LiAlSe2 (Pna21): theory against experiment

Band gap: calculated: LDA 2.93 eV; MGGAC 4.64 eV; HSE06 4.17 eV; PBEsol 3.05 eV; G0W0@r²SCAN 5.06 eV; HSE06 with spin-orbit coupling 4.08 eV; r²SCAN+D4 3.86 eV; rSCAN 3.77 eV; PBE 3.03 eV; evGW0 5.21 eV; G0W0 with spin-orbit coupling 4.91 eV; optB88-vdW 3.36 eV; r2SCAN 3.81 eV; r²SCANh 4.40 eV | measured: 3.6 eV (powder, optical band gap)